Computed values

| Crystal | Space group | System | observed | Functional | Remark | Result |
|---|---|---|---|---|---|---|
| Ba2FeBiO6 | Fm-3m | - | - | DFT-PBEsol | not the ground state | N(E) within ~0.2 eV of EF 0.202 states/eV per atom; spin polarisation in the vicinity of the Fermi level -78.38 %; highest spin magnetic moment among all atomic sites 2.513 μ_B |
| NiCuO₂ | I4₁22 | biaxially strained by +2% in the (100) plane | NiCuO2 (phase not stated): band gap 2.4 eV (sol-gel film, grain size 115 nm) | HISS | - | calculated E_gap 0.00 eV |
| Bi₂Al₆Ti₁₅As | Fmmm | - | - | DFT-HSE06 | - | cell volume per atom 16.7 Å³ per atom |
| stannite HgCu₂GeS₄ | I4̄2m | biaxially strained by +2% in the (100) plane | - | PET-OMat-S (machine-learned potential) | - | elastic strain energy 3.620 meV per atom; mean in-plane stress σ∥ (positive = tensile) 1.392 GPa |
| Zn₃Hg₂MgTe₆ | P3m1 | biaxially strained by -2.4% in the (101̄0) plane | - | DFT-PBEsol | - | cell volume per atom 30.2 Å³ per atom |
| Sn₂CuAuPd₄ | Pmmm | - | - | PET-OMat-S (machine-learned potential) | without LO-TO splitting | ω_max(Γ) 184 1/cm |
| Ga2TeSe4 | I4/m | - | - | DFT-r2SCAN | - | calculated smallest direct gap 2.120 eV |
| Ni₁₂FeSn₃ | P4/mmm | - | - | MACE-MPA-0 (machine-learned potential) | without LO-TO splitting | ω_max(Γ) 256 1/cm |
| Co₇Mo₂Nb₄ | R3m | - | - | BEEF-vdW | - | N(E) within ~0.4 eV of EF 1.237 states/eV per atom; spin polarisation in the vicinity of the Fermi level -5.50 %; highest spin magnetic moment among all atomic sites 1.017 μ_B |
| W₇Ta | Immm | - | - | DFT-r2SCAN | - | N(E) within ~0.2 eV of EF 0.340 states/eV per atom |
| C₁₀H₆S₂ | P1̄ | at 1 gigapascals | - | evGW0@r2SCAN | - | calculated smallest direct gap 4.485 eV |
| alpha-WO₃ | P4/ncc | +1.5% axial strain in the [001] direction | - | TPSSh | doubtful | optical reflectivity at a wavelength of 589 nm 22.61 % |
| ZrMo2O8 | C2/m | - | ZrMo2O8 (C2/c): volume 13.00 Å³/atom (diffraction) | r2SCAN+D3(BJ) | - | cell volume per atom 14.5 Å³ per atom |
| VNa₃Se₄ | Imm2 | lattice fixed to that of Ag₃VSe₄ | - | vdW-DF-cx | - | highest spin magnetic moment among all atomic sites 0.211 μ_B |
| Nb₂ZrC₂ | Immm | - | - | DFT-PBEsol | - | lowest zone-center optical phonon frequency (negative if imaginary) 170.1 1/cm |
| RbIF₆ | R3̄m | - | - | DFT-PBEsol | - | cell volume per atom 17.9 Å³ per atom |
| Mg₄SrO₅ | C2/m | - | - | MACE-MPA-0 (machine-learned potential) | - | lowest zone-center optical phonon frequency (negative if imaginary) 147.2 1/cm |
| PtAgKF₆ | P312 | biaxially strained by +1% in the (0001) plane | - | DFT-PBEsol | - | E_onset (α = 10 μm⁻¹) 2.167 eV; optical reflectivity at a wavelength of 589 nm 14.00 %; refractive index n (λ = 589 nm) 2.159; optical constant k at λ = 589 nm 0.251; refractive index n (λ = 193 nm) 2.429; optical constant k at λ = 193 nm 0.096 |
| Nb3Ir | Pm-3n | +1% uniaxial strain along [111] | - | DFT-r2SCAN | - | N(E) within ~0.2 eV of EF 0.600 states/eV per atom; elastic strain energy 1.093 meV per atom; uniaxial stress (tension positive) 2.264 GPa |
| NbGe₂ | I4/mmm | biaxially strained by -0.75% in the (001) plane | - | DFT-HSE06 | - | cell volume per atom 15.9 Å³ per atom |
| ScIn3S6 | R32 | R32 order with 50% unlike pairs | - | vdW-DF-cx | doubtful | hole effective mass (harmonic mean over directions) 0.889 m_0 |
| SnV | P2₁3 | lattice fixed to that of VGe | - | DFT-HSE06 | - | N(E) within ~0.2 eV of EF 0.327 states/eV per atom; G_VRH 39.28 GPa; modulus of elasticity (Hill average) 113.5 GPa; C11 397.3 GPa; C12 309.9 GPa; C44 36.59 GPa |
| Al₅P₂AsSb₂ | Imm2 | - | - | DFT-HSE06 | - | calculated smallest direct gap 1.515 eV |
| Pb₂HfCaO₆ | P4mm | - | - | DFT-PBEsol | - | cell volume per atom 14.5 Å³ per atom |
| C₆H₂B₂Cl₂O₄ | P1̄ | at 2 gigapascals | - | r2SCAN+D4 | - | electron effective mass m* 1.56 m_0 |
| ScPt2Ga7 | I4/mmm | +1.2% biaxial strain in the (110) plane | - | DFT-r2SCAN | - | length of lattice vector a 4.204 Å; c lattice constant 19.77 Å; mass density 8.774 g cm⁻³; avg. NN distance rNN 2.614 Å; shortest bond length from Pt to its first coordination sphere 2.517 Å; distance from Pt to its farthest first-shell neighbor 2.619 Å |
| ordered Ga₂S₀.₅Te₂.₅ | C2/m | - | - | MACE-MPA-0 (machine-learned potential) | - | ΔHf -0.19 eV atom⁻¹ |
| GaCsSe₂ | Immm | at 8 gigapascals | - | MACE-MPA-0 (machine-learned potential) | - | cell volume per atom 26.9 Å³ per atom |
| VMgO₃ | Cmcm | - | - | DFT (LDA) | - | calculated E_gap 0.45 eV |
| Hg₆TeS₅ | P31m | - | - | Stillinger-Weber (force field) | without LO-TO splitting | ω_max(Γ) 347 1/cm |
| Fe4Co3NiB4 | Amm2 | - | - | PET-OMat-S (machine-learned potential) | - | B0 238 GPa |
| Ni₂FeTa | I4/mmm | - | - | BEEF-vdW | - | cell volume per atom 12.7 Å³ per atom |